Calculated properties

## KLaTa2O6 [P4/mmm, no. 123]
DFT (r2SCAN) results
remark: doubtful: it includes the strain energy of another functional's geometry
formation energy: -3.03 eV/atom

## La4Sb3 [I-43d]
DFT (PBEsol) results
volume: 31.3 Å³/atom
experiment: volume 31.89 Å³/atom (diffraction)

## ZrHf2S4Se2 [P3m1, no. 156], +1% equibiaxial strain in (0001)
PBE0 results
theoretical band gap: 1.96 eV

## Zr4C3N [Pm-3m, no. 221]
LDA (VWN) results
theoretical band gap: 0.00 eV

## Co2PtNiSi4 [Pm, no. 6]
DFT (r2SCAN) results
remark: doubtful: it includes the strain energy of another functional's geometry
formation energy: -0.53 eV/atom

## CuTaO3 [R-3c], at 4 GPa
DFT (LDA) results
volume: 10.5 Å³/atom

## wurtzite aluminum antimonide [P63mc, no. 186], +1% equibiaxial strain in (11-20)
hybrid DFT (HSE06) results
theoretical band gap: 1.46 eV
experiment: unstrained AlSb (F-43m): band gap 1.62 eV (300 K)

## GeSnSSe3, sheet
DFT (PBEsol) results
remark: doubtful
ionization energy: 5.83 eV

## Cr3NbN4 [P4/mmm, no. 123], at the lattice parameters of Ti3NbN4
r2SCAN+rVV10 results
net magnetic moment: 1.05 μB/atom

## Cd2Co12Si7 [P-6]
DFT (PBE) results
largest spin moment on one atom: 0.720 μB

## MgSn2O5 [Cmcm, no. 63]
rigid-ion Morse (force field) results
volume: 13.0 Å³/atom

## Ag3Sb [Pmmn], +2% biaxial strain in the (010) plane
DFT (PBE) results
lattice constant a: 4.999 Å
lattice constant b: 5.910 Å
lattice constant c: 5.494 Å
density: 9.113 g/cm³
mean distance to the nearest neighbour: 2.946 Å
shortest distance from Sb to its first shell of neighbours: 2.956 Å
experiment: Ag3Sb (Pmmn): a = 4.85, b = 5.99, c = 5.24 Å (diffraction, on the paper's own axes); unstrained Ag3Sb (dyscrasite): density 9.74 g/cm³ (natural mineral)